Calculated properties

When Co2Al (P63/mmc) (on the lattice of Pd2Al) is calculated with PBEsol+DMFT, the largest screened d-shell local moment in the paramagnetic phase is 1.342 μB, the largest instantaneous d-shell moment m$_{inst}$ is 1.770 μB and the quasiparticle mass enhancement is 3.846.
When TaWCo$_{6}$ (No. 107) is calculated with EAM (force field) (remark: without LO-TO splitting), the highest-frequency Γ mode without LO–TO splitting is 286 cm^-1.
When AgCoCl$_{3}$ (No. 36) is calculated with HSE06+D3(BJ), the theoretical energy band gap is 3.29 eV.
We ran rev-vdW-DF2 on NbTi$_{3}$Se$_{6}$Te$_{2}$ (No. 156) and found that its atomic volume is 23.3 A^3/atom.
We ran vdW-DF3-opt1 on Ba$_{2}$AlTaO$_{6}$ (No. 225) and found that its harmonic average of the effective mass of holes over crystal directions is 1.188 m_0.
We ran LC-ωPBE on Cs3Rb2CuSbAs (R3m) and found that its theoretical energy band gap is 5.76 eV.
When BaCuPb$_{2}$ (No. 63) is calculated with GGA-PBEsol, the lowest zone-centre optic mode frequency (negative when imaginary) is 21.35 cm^-1.
When WFe5 (P-62m) is calculated with r²SCAN (remark: doubtful), the density is 11.71 g/cm3, the mean NN distance is 2.444 Å, the length of lattice vector a is 4.367 Å, the lattice parameter c is 3.977 Å and the avg. NN distance at the Fe site (12 neighbors) is 2.488 Å.
When NbNi$_{7}$ (No. 225) is calculated with PET-OMat-S (machine-learned potential), the formation energy is -0.07 eV/atom.
We ran r²SCAN on Zr$_{3}$PtNiAgAl$_{3}$ (No. 174) and found that its density of states N(E) averaged over approximately E$_{F}$ ± 0.4 eV is 0.541 states/eV per atom.
We ran MS0 on GeTiSe$_{3}$ (No. 148) and found that its density of states N(E) averaged over approximately E$_{F}$ ± 0.2 eV is 0.532 states/eV per atom and its spin polarization near the Fermi level is 92.20 %.
We ran r²SCAN on CoF$_{3}$ (No. 221) (remark: doubtful) and found that its atomic volume is 13.7 A^3/atom. Experiment gives CoF3 (R-3c) a volume of 12.09 Å³/atom (diffraction).
We ran LDA (VWN) on Cd2HfZrN4 (P2/m) (on the lattice of Mg2HfZrN4) and found that its theoretical energy band gap is 1.73 eV.
When NiPd$_{3}$ (No. 65) (in the unit cell of PtPd$_{3}$) is calculated with r²SCAN, the net magnetic moment μ is 0.52 Bohr magnetons per atom.
When GeAsSe (No. 52) ((001) plane strained biaxially by +1.5%) is calculated with r²SCAN+D3(BJ), the atomic volume is 26.0 A^3/atom. Measurements on unstrained GeAsSe (Pnna) find a volume of 24.94 Å³/atom (diffraction).
We ran HSE on coesite (SiO2) (C2/c) (-1.6% biaxial strain in the (010) plane) and found that its first-shell Si bond distance (max.) is 1.621 Å and its strain perpendicular to the (010) plane is 0.739 %.
We ran HSE on Ca4HgPb2 (R-3m) and found that its atomic volume is 32.6 A^3/atom.
When CaScAl$_{6}$ (No. 123) (+3% biaxial strain in (001), no Poisson relaxation) is calculated with r²SCAN, the density of states N(E) averaged over approximately E$_{F}$ ± 0.2 eV is 0.344 states/eV per atom, the E$_{strain}$ is 18.61 meV atom⁻¹ and the half-trace of the in-plane stress tensor (compression negative) is 5.096 GPa.
When C$_{20}$H$_{14}$N$_{2}$ (No. 2) (at 3 gigapascals) is calculated with rVV10, the atomic volume is 7.9 A^3/atom. In the lab, C20H14N2 (P-1) at ambient pressure shows a volume of 9.28 Å³/atom (296 K, diffraction).
We ran PBEsol+DMFT on Y$_{2}$Ni$_{2}$Si (No. 71) and found that its theoretical energy band gap is 0.00 eV.
When CePt4In (F-43m) (+2% biaxial strain in the (001) plane) is calculated with HSE, the atomic volume is 18.5 A^3/atom.
We ran HSE on Na$_{2}$MgTiS$_{4}$ (No. 121) and found that its theoretical energy band gap is 2.90 eV.
We ran HISS on C$_{8}$H$_{8}$BrNSe$_{2}$ (No. 4) (at 2 gigapascals) (remark: doubtful) and found that its harmonic average of the effective mass of holes over crystal directions is 2.349 m_0.
We ran GGA-PBEsol on K$_{2}$PdHg$_{2}$Cl$_{8}$ (No. 12) (remark: doubtful) and found that its electron effective mass m* is 1.48 m_0.
When MnFeAu$_{4}$Pd$_{3}$ (No. 2) (P$\bar{1}$-type order, 100% pairs of dissimilar atoms) is calculated with r²SCAN, the atomic volume is 15.8 A^3/atom.
We ran GGA-PBEsol on Hg$_{2}$SeTe (No. 115) (P$\bar{4}$m2-type order, 33% pairs of dissimilar atoms) and found that its atomic volume is 31.8 A^3/atom.
We ran PET-OMAD-S (machine-learned potential) on In$_{3}$Ga$_{4}$SbAs$_{6}$ (No. 160) ((0001) plane strained biaxially by +1%) and found that its E$_{strain}$ is 1.727 meV atom⁻¹ and its half-trace of the in-plane stress tensor (compression negative) is 1.092 GPa.
When In4Al3PAs6 (R3m) is calculated with r²SCAN-L (remark: doubtful: it includes the strain energy of another functional's geometry), the formation energy is -0.43 eV/atom.
When Hf$_{2}$ZrVN$_{4}$ (No. 47) is calculated with HSE, the bulk modulus is 262 GPa.
When Ag$_{3}$Au$_{3}$O$_{4}$ (No. 166) (under uniaxial strain of +1.2% in the [0001] direction) is calculated with TASK, the theoretical energy band gap is 0.00 eV.
When Sr$_{2}$Al$_{2}$O$_{5}$ (No. 71) is calculated with r²SCAN, the formation energy is -2.95 eV/atom.
We ran GGA-PBEsol on Rb$_{2}$MgIBr$_{3}$ (No. 71) (at 3 gigapascals) and found that its theoretical lowest direct bandgap is 4.045 eV.